Q: What does DFT-PBEsol give for Zn2CdMgO4 in Amm2?
A: The Cd–neighbour distance averaged over the 4 closest atoms is 2.173 Å.

Q: What does DFT (r2SCAN) give for the (110) surface of Cr2In in I4/mmm (4.3 Å film)?
A: The DOS within ~0.2 eV of EF is 0.755 states/eV per atom.

Task: estimate the DFT-PBEsol result for the (0001) surface plane of Sn (tin) in P6_3/mmc (hydrogen-terminated film, 15.1 Å thick).
Answer: work function 4.47 eV

Q: What does PET-OMat-S (machine-learned potential) give for the (100) surface plane of NiPtGe2 in Pmn2_1 (film thickness 5.4 Å)?
A: The γ_surf is 1.12 J/m².

Q: What does PW91 give for Nb2LiNaO6 in R3?
A: The polycrystalline shear modulus in the Voigt-Reuss-Hill approximation is 42.09 GPa, the Young's modulus (Voigt–Reuss–Hill average) is 110.8 GPa, the ν_VRH is 0.317, the longitudinal wave speed cL in a polycrystal is 5.969 km/s, the transverse acoustic velocity vT in polycrystalline form is 3.092 km/s and the θD^el is 453.1 K.

Task: estimate the PET-MAD-S 1.6 (machine-learned potential) result for Cu3NbSe2S2 in Cmm2.
Answer: excess enthalpy over a mechanical mixture of P-43m Cu3NbS4 and P-43m Cu3NbSe4 -4.470 meV/atom

Task: estimate the DFT-PBE result for the (001) surface plane of Ni3LiNa2O6 in P-1 (film thickness 12.4 Å) (remark: doubtful).
Answer: DOS within ~0.2 eV of EF 0.207 states/eV per atom and spin polarization near the Fermi level 99.15 %

Q: What does HSE06@PBE give for the (010) surface plane of Ta2O5 (tantalum pentoxide) in Cmmm (film thickness 19.5 Å)?
A: The calculated band gap Eg is 2.78 eV.
When bulk Ta2O5 (Amm2) is measured, the band gap is 4.0 eV (powder, diffuse reflectance).